First-principles data

Task: estimate the DFT-HSE06 result for K15Ga7Al8O28(NH2)F3 [P1].
Answer: volume 15.0 Å³ per atom

Q: What does DFT-r2SCAN give for Bi2Ge2O7 [Fd-3m]?
A: The volume is 11.9 Å³ per atom.

Task: estimate the DFT-r2SCAN result for the hafnium molybdenum carbide Hf2Mo3C5 [P6_3/mmc].
Answer: volume 11.1 Å³ per atom

Task: estimate the r2SCAN+U result for Sr9Ti6O20(O2) [P2/m].
Answer: volume 13.7 Å³ per atom

Measurements on CrVO4 (Cmcm) find a volume of 11.38 Å³/atom (diffraction).
Q: What does r2SCAN+U give for orthorhombic CrVO4 [Cmcm]?
A: The volume is 11.5 Å³ per atom.

Experimentally, CaCuF4 (I4/mcm) has a volume of 12.43 Å³/atom (diffraction).
Q: What does r2SCAN+U give for the calcium copper fluoride CaCuF4 [I4/mcm]?
A: The volume is 12.4 Å³ per atom.

Q: What does DFT-r2SCAN give for the zinc indium nitride Zn7In5N8 [P3m1]?
A: The volume is 15.7 Å³ per atom.

Task: estimate the r2SCAN+rVV10 result for the lithium indium hafnium sulfide LiInHf2S6 [I4_1/amd].
Answer: volume 21.9 Å³ per atom

Q: What does DFT-r2SCAN give for the hafnium molybdenum silicide HfMoSi [Pnma]?
A: The volume is 16.4 Å³ per atom.

Task: estimate the DFT-r2SCAN result for the lithium copper platinum oxide LiCu5Pt6O12 [P2/m].
Answer: volume 11.7 Å³ per atom

Task: estimate the DFT-r2SCAN result for the tantalum carbide Ta2C [P-3m1].
Answer: volume 13.9 Å³ per atom

Task: estimate the DFT-r2SCAN result for intermetallic Co3Ni2Pd [C2/m].
Answer: volume 11.4 Å³ per atom

Q: What does r2SCAN+rVV10 give for Zn4Be3H4Te5 [C2]?
A: The volume is 19.7 Å³ per atom.

Q: What does r2SCAN+rVV10 give for intermetallic NaPt3In5Ga [P-3m1]?
A: The volume is 22.7 Å³ per atom.

Task: estimate the DFT-PBEsol result for the scandium zirconium molybdenum nitride Sc2Zr3MoN6 [Cmmm].
Answer: volume 11.2 Å³ per atom

Task: estimate the DFT-r2SCAN result for the thorium indium arsenide Th5InAs4 [R-3m].
Answer: volume 28.3 Å³ per atom